Computed values

We ran HSE06+D4 on 4H-CSi (P63mc starting geometry (form 2)) and found that its calculated band-gap energy is 3.17 eV. Experiment gives CSi (P63mc) a band gap of 3.26 eV (4H, indirect).
We ran GGA-PBE on MnTe (space group P63/mmc) and found that its total magnetic moment per atom is 1.02 μB/atom.
When InGaP2 (space group P3m1) is calculated with GGA-PBEsol, the modulus of rigidity (Hill average) is 39.23 GPa, the VRH-averaged elastic modulus E is 99.83 GPa, the elastic stiffness constant C11 is 127.0 GPa, the elastic stiffness constant C12 is 48.60 GPa and the elastic stiffness constant C13 is 37.36 GPa.
When MoN2W (space group Pmm2) is calculated with GGA-PBE, the B_0 is 355 GPa.
We ran GGA-PBE on B6Ca (space group Pm-3m) and found that its B_0 is 150 GPa. Measurements on B6Ca (Pm-3m) find a bulk modulus of 170 GPa (powder, synchrotron XRD in a diamond anvil cell at room temperature).
We ran LAK on a sheet of In2GaSe2S (remark: doubtful) and found that its VBM depth below vacuum is 6.41 eV.
When AlAs3Ga2 (space group P-4m2) ((110)-plane biaxial strain: +3%) is calculated with PBE+D3(BJ), the electron band mass is 0.04 mₑ.
When VFe7B4 (space group Cmm2) is calculated with GGA-PBEsol, the average volume per atom is 8.7 Å^3/atom.
We ran PET-OMat-S (machine-learned potential) on Pb4S2SeTe (space group Cmmm) (+1% strain applied along the [010] axis) and found that its average volume per atom is 30.2 Å^3/atom.
We ran r²SCAN on NiSe (space group P42/mmc) (+3% uniaxial strain along [001], other dimensions held) and found that its lowest zone-centre optic mode frequency (negative when imaginary) is 131.8 cm^-1.
When NaS3Ta (space group R3c) is calculated with MACE-MPA-0+D3(BJ) (machine-learned potential), the E_form is -1.03 eV atom⁻¹.
When HgZnSe2 (space group P3m1) (P3m1 order with 38% unlike pairs) is calculated with Stillinger-Weber (force field), the B_0 is 59 GPa.
We ran MACE-MPA-0 (machine-learned potential) on PdNiSi2 (space group Pmn21) (+0.5% uniaxial strain along [001]) and found that its average volume per atom is 13.5 Å^3/atom.
When Sn3S2Se (space group P-3m1) is calculated with GGA-PBEsol (remark: without LO-TO splitting), the top zone-centre optical mode is 224 cm^-1.
We ran PBE+D3(BJ) on AuGaSTe (space group R3m) and found that its cell length a is 4.192 Å, its lattice parameter c is 20.07 Å, its calculated density is 6.953 g/cm³, its nearest-neighbor distance averaged over all atoms is 2.407 Å, its shortest Ga–X distance (X in the first shell) is 2.246 Å and its maximum distance from Ga to its first-shell neighbors is 2.246 Å.
We ran MACE-MPA-0 (machine-learned potential) on SrCaZr2O6 (space group I-42m) and found that its lowest zone-centre optic mode frequency (negative when imaginary) is -134.8 cm^-1.
When PtSi4Ti2W (space group Pm) is calculated with LDA, the calculated band-gap energy is 0.00 eV.
When GeSi (space group P63/mmc) (+2.4% strain applied along the [11-20] axis) is calculated with GGA-PBEsol, the average volume per atom is 21.7 Å^3/atom.
We ran SevenNet-l3i5 (machine-learned potential) on CdGa2GeN4 (space group I-4) and found that its modulus of rigidity (Hill average) is 77.11 GPa, its VRH-averaged elastic modulus E is 200.0 GPa, its elastic stiffness constant C11 is 225.6 GPa, its elastic stiffness constant C12 is 133.0 GPa, its elastic stiffness constant C13 is 134.0 GPa and its elastic stiffness constant C33 is 224.3 GPa.
We ran PET-OMAD-S (machine-learned potential) on BaCaSb4 (space group Pm) ((100)-plane biaxial strain: -1%) and found that its average volume per atom is 30.4 Å^3/atom.
We ran GGA-PBEsol on CSi7 (space group P-4m2) and found that its average volume per atom is 17.4 Å^3/atom.
We ran r²SCAN on CaF8Ni2 (space group I422) and found that its largest local magnetic moment (spin contribution) is 1.000 Bohr magnetons.
When BaCd2P2 (space group P-3m1) is calculated with CHGNet 0.3.0 (machine-learned potential), the average volume per atom is 26.4 Å^3/atom.
When KLaZr2O6 (space group Amm2) is calculated with MACE-MPA-0 (machine-learned potential) (remark: without LO-TO splitting), the top zone-centre optical mode is 753 cm^-1.